Computed values

At the r2SCAN+U level, La4Cu4O9 (Pmm2) shows a highest magnetic moment on any atom of 0.63 μB, a magnetization of 0.00 T and a ferromagnetic stabilization energy relative to the lowest competing magnetic order of -33.8 meV per magnetic atom.
At the DFT (r2SCAN) level, Gd7Ni4Sb7 (R3, rhombohedral) (remark: the magnetic order is undecided) shows a highest magnetic moment on any atom of 7.06 μB, a magnetization of 0.00 T, an absolute DOS spin polarization at EF of 0.00 % and a ferromagnetic stabilization energy relative to the lowest competing magnetic order of -6 meV per magnetic atom.
At the DFT (r2SCAN) level, AlCNO2 (C2/c, monoclinic) shows an E_form of -1.52 eV/atom.
At the DFT (r2SCAN) level, CuHf4Ir3 (Pm, monoclinic) shows a bulk modulus B of 176 GPa.
At the DFT (r2SCAN) level, BABF (P63/m, hexagonal) shows a total magnetic moment per atom of 0.00 Bohr magnetons per atom.
At the hybrid DFT (HSE06) level, FeGa3O6 (C2/c, monoclinic) shows a computed bandgap of 3.96 eV. As measured, Ga1.5Fe0.5O3 (alloy, C2/m) has a band gap of 2.78 eV (film, doped, optical transmission).
At the DFT (r2SCAN) level, GaIr4Mn (P-6m2, hexagonal) shows a total magnetic moment per atom of 0.00 Bohr magnetons per atom.
According to hybrid DFT (HSE06), chalcanthite (CuSO4·5H2O) has a computed bandgap of 4.58 eV.
According to DFT (r2SCAN), V6WY (I4/mmm, tetragonal) has a density of 7.63 g/cc, a decomposition energy (negative if stable) of 341 meV/atom, a cohesion energy of 4.70 eV/atom and a total density of states (TDOS) at EF of 1.12 per eV per atom.
At the r2SCAN+rVV10 level, Ho2SrTe4 (P2/m, monoclinic) shows a bulk modulus B of 36 GPa.
According to r2SCAN+U+rVV10, CCoFO3 (Pnma, orthorhombic) has a volume per atom of 10.1 Å³ per atom.
At the hybrid DFT (HSE06) level, B3N3Sb2Te3 (P321, trigonal) shows a computed lowest direct bandgap of 1.16 eV.
According to r2SCAN+U, Cu3GaO6 (Ibca) has a volume per atom of 9.9 Å³ per atom.
According to r2SCAN+rVV10, GeTe4Y2 (Imma, orthorhombic) has a volume per atom of 32.1 Å³ per atom.
According to DFT (r2SCAN), ScSi3Y3 (Pmc21, orthorhombic) has a density of 4.19 g/cc, a decomposition energy (negative if stable) of 13 meV/atom, a cohesion energy of 5.18 eV/atom and a total density of states (TDOS) at EF of 0.60 per eV per atom.
According to r2SCAN+rVV10, AlAs2Cu3 (Cm, monoclinic) has a decomposition energy (negative if stable) of 34 meV/atom.